Crystal, Space group, Case, expt., Theory, Remark, Calculated minimum direct band gap [eV]
hexagonal Ge₂Sb₂Te₅, No. 164, -, optical gap = 0.5 eV (hexagonal), GGA-PBE, -, 0.237
PBr3, P63, +1% biaxial strain in the (0001) plane, -, r2SCAN+D3(BJ), -, 3.444
SiPBr, No. 46, -, -, GW (G₀W₀@PBEsol), -, 2.252
Bi₃ScSe₃Te₃, -, 2D sheet, -, LDA, -, 0.774
Y2ZrO5, C2/c, +2.25% biaxial strain in the (001) plane, -, HSE, -, 5.958
hexagonal BN, -, [1-100] axis strained uniaxially by -1%, "BN (hexagonal layered, P63/mmc): smallest direct gap = 6.36 eV (film, 300 K, photocurrent excitation spectroscopy)", r2SCAN+rVV10, -, 4.161
NaCl-type CdS, -, -, "CdS (greenockite, P63mc): band gap = 2.4 eV", GW (G₀W₀@PBE), -, 2.652
Si₃Ge₅, No. 215, "biaxial ε_∥ = +0.5%, (001) plane", -, LDA, -, 0.452
K₂SeBr₆, No. 225, -, -, HSE06@PBE, -, 3.004
Mg₂BVO₆, No. 146, -, -, GW (G₀W₀@PBE), -, 5.312
SnSi₃, No. 115, -, -, PBE0@PBE, -, 1.575
rock-salt LiCl, No. 225, -, band gap = 9.4 eV (NaCl structure), PBE+D2, -, 6.568
BaMnSbBi, No. 139, -, -, r²SCAN, doubtful: the gap is so narrow that the bands may be crossed or inverted, 0.299
CdHgZn2S4, P3m1, at 2 GPa, -, HSE06@PBE, -, 1.662
c-BP, -, -, "BP (F-43m): smallest direct gap = 4.25 eV (film, photo- and electroreflectance)", PBEsol0, -, 5.039
Sr₂ZrSnO₆, No. 83, "biaxial ε_∥ = -0.5%, (110) plane", -, GLLB-SC, -, 6.514